Calculated properties

compound  space group  case  expt.  method  remark  theoretical E_g [eV]
CuAl₃  C2/m, no. 12  uniaxially strained by +1.2% along [100]  -  r2SCAN  -  0.00
AgF₂H  R-3m, no. 166  -  -  WC  -  1.66
AgAlSSe  Cc, no. 9  -  -  PBEsol  -  1.42
ordered Cd₂PbS₂.₅Te₀.₅  P3m1, no. 156  -  -  HSE03  -  1.37
YBa₂NbO₆  P4/mmm, no. 123  keeping the ScBa₂NbO₆ lattice  unstrained YBa2NbO6 (Fm-3m): band gap = 3.8 eV (powder, diffuse reflectance)  PBE  -  0.00
Cd₃P₂  Ia-3, no. 206  -  Cd3P2 (P42/nmc): band gap = 0.55 eV (bulk)  PBEsol  doubtful: the gap is so narrow that the bands may be crossed or inverted  0.05
CuGaCl₄  P2/m, no. 10  -  -  PBEsol+D3(BJ)  -  0.58
Mg₃S₂Se  R3, no. 146  -  -  PBEsol  -  2.98
Si₇C₃  R3m, no. 160  +0.75% biaxial strain parallel to (0001)  -  GFN1-xTB (tight binding)  -  0.00
elpasolite Cs₂LiYCl₆  -  -  band gap = 7.5 eV (estimate from optical spectroscopy)  HSE06@PBE  -  6.56
RuCuAl₂  P4mm, no. 99  -  -  PBEsol  -  0.00
LiMgAs  F-43m  +0.75% uniaxial strain along [001]  -  GW (G0W0@PBE)  -  2.02
ordered Si₀.₅Ge₀.₅  Cm, no. 8  -  Si0.5Ge0.5 (alloy, amorphous): optical gap = 1.43 eV (film, hydrogenated a-Si,Ge:H, about 50 at.% Ge, magnetron sputtered, Tauc plot)  GW (G0W0@PBE)  -  0.94
YSc₂GaN₄  C2/m, no. 12  -3.6% strain along the [001] axis, no transverse cell relaxation  -  r2SCAN  -  0.59
Sr2HfZrO6  Amm2  -  -  PBE  -  3.62
K3TaNb2O9  Amm2  -  -  PBE0@PBE  -  4.56
MgZn₂O₃  Cmc2₁, no. 36  uniaxially strained by -0.8% along [010]  MgZn2O3 (alloy, P63mc): band gap = 3.99 eV (film, optical transmission)  PBEsol  -  1.25
HfWN₂  P-6m2, no. 187  pressure: 4 GPa  -  LDA  -  0.00
Mg₂ZnO₃  P-3m1, no. 164  -  -  GW (G0W0@PBE)  -  5.02
2H-MoTe2  P63/mmc  -  band gap = 1.0 eV (indirect, bulk)  GW (G0W0@PBE)  -  0.97
BaMgZrTiO₆  F-43m, no. 216  -  -  rSCAN  -  2.18
zinc-blende GaN  F-43m, no. 216  -  band gap = 3.3 eV (zincblende, direct)  r2SCAN+D3(BJ)  -  2.19
Pb₃ZrTi₂O₉  Pmm2, no. 25  -  -  PBEsol  -  2.06
Ruddlesden–Popper Li₂SrNb₂O₇  I4/mmm, no. 139  -  -  HSE06@PBE  -  3.49
PdCuAuSn  Pmm2  -1.2% biaxial strain in the (100) plane  -  r2SCAN  -  0.00
TaMoS₄  P-6m2, no. 187  +1% (0001) biaxial strain, out-of-plane dimension fixed  -  revPBE+SOC  -  0.00
ordered Al₀.₅Ga₁.₅O₃  R3, no. 146  -  Al0.5Ga1.5O3 (alloy, monoclinic beta, C2/m): band gap = 5.15 eV (film, XPS energy loss onset)  PBE+D3  -  3.16
ordered AlTe₀.₅Se₀.₂₅S₀.₂₅  P3m1, no. 156  -  -  HSE06@PBE  -  1.55
CaZnO₂  C2/m, no. 12  -  -  HSE06@PBE  -  4.14
NbAlC₂  P3m1, no. 156  -  -  LDA (VWN)  -  0.00
ordered PbZr₀.₅Ti₀.₅O₃  R3m, no. 160  -  -  PBEsol0  doubtful: the step to a band edge, which was taken from another method's bands, may not hold here  4.79
SnBiSbTe₄  -  free-standing 2D crystal, +3% in-plane biaxial strain  -  PBE  -  0.47